DFT results

DFT (r2SCAN) run on Cs2NaBiCl6 (caesium sodium bismuth chloride) in Fm-3m, No. 225 (remark: without LO-TO splitting) finished: highest Γ-point phonon frequency = 278 cm-1 [experiment: Cs2NaBiCl6 (Fm-3m): highest zone-centre phonon 286 cm⁻¹ (film, Raman)]
DFT (r2SCAN) run on K2Ca3Si3O10 in C2/c, No. 15 (remark: without LO-TO splitting) finished: highest Γ-point phonon frequency = 1078 cm-1